Calculated properties

ordered In0.5Al0.5N (Pmc2_1, #26) was studied in DFT-LDA, where its mean atomic volume equals 12 Å3/atom.
HgCdSe2 (P3m1) was studied in WC, where its mean atomic volume equals 29 Å3/atom.
HfSiC2 (P3m1, #156) was studied in DFT (PBEsol), where its mean atomic volume equals 13 Å3/atom.
SnPb7Pt2 (Cm, #8) (+1% biaxial strain parallel to (001)) was studied in PET-OMAD-S (machine-learned potential), where its mean atomic volume equals 27 Å3/atom.
Ni3Au4 (Cm) (spins ferromagnetic) was studied in WC, where its mean atomic volume equals 14 Å3/atom.
NbTaLi2O6 (R3, #146) was studied in DFT (PBE), where its mean atomic volume equals 11 Å3/atom.
ordered Sn0.2Si0.8C (R3m, #160) (-0.8% [0001] uniaxial strain) was studied in DFT (PBE), where its mean atomic volume equals 12 Å3/atom.
GeS2-II was studied in DFT (PBE) (remark: doubtful: it relaxed to a cell whose proportions differ from the given one's by over 8%), where its mean atomic volume equals 26 Å3/atom. In the lab, it shows a volume of 22.88 Å³/atom (diffraction).
Within DFT (PBE), 2H-Si0.5Ge0.5 (-0.8% biaxial strain parallel to (0001)) is found to have a mean atomic volume of 22 Å3/atom.
CdHgTe2 (P3m1) (at 2 GPa) was studied in Stillinger-Weber (force field), where its mean atomic volume equals 32 Å3/atom.
Within DFT (PBE), SnSiGe2O8 (P2/m, #10) is found to have a mean atomic volume of 10 Å3/atom.
Within MACE-MPA-0+D3(BJ) (machine-learned potential), double perovskite FeCrLa2O6 (R-3, #148) (+1.5% [1-100] uniaxial strain) is found to have a mean atomic volume of 12 Å3/atom.
Within rev-vdW-DF2, WHfN2 (Cm, #8) is found to have a mean atomic volume of 11 Å3/atom.
ReSnS2Te2 (Imm2) was studied in r2SCAN meta-GGA, where its mean atomic volume equals 28 Å3/atom.
Bi3Te2Se (P3m1, #156) (-1.6% biaxial strain parallel to (0001)) was studied in PBE+D3(BJ), where its mean atomic volume equals 32 Å3/atom.
Within DFT (PBE), Mn2HgCd (Fm-3m) (+1.2% uniaxial strain along [111]) is found to have a mean atomic volume of 18 Å3/atom.
TeI2 (P4_2/mnm, #136) was studied in DFT-LDA, where its mean atomic volume equals 43 Å3/atom.
Within DFT (PBEsol), Co3RuSi4 (R3, #146) (+0.5% [1-100] uniaxial strain) is found to have a mean atomic volume of 11 Å3/atom.
Within DFT (PBE), Cd2Ni8TbTm (R3m, #160) is found to have a mean atomic volume of 14 Å3/atom.
ordered Sn0.125Si0.875 (P-43m, #215) was studied in revPBE, where its mean atomic volume equals 22 Å3/atom.
ordered W0.5Mo0.5S2 (P-3m1, #164) was studied in rev-vdW-DF2, where its mean atomic volume equals 18 Å3/atom.
ordered Cd0.5Hg0.5S (P-4m2, #115) was studied in DFT-LDA, where its mean atomic volume equals 25 Å3/atom.
In4PAs2Sb (Cm, #8) (-0.75% biaxial strain parallel to (001)) was studied in revPBE+D3(BJ), where its mean atomic volume equals 29 Å3/atom.
Within DFT-LDA, beta-tin Si (I41/amd) is found to have a mean atomic volume of 15 Å3/atom. Measurements on Si (Fd-3m) find a volume of 20.02 Å³/atom (diffraction).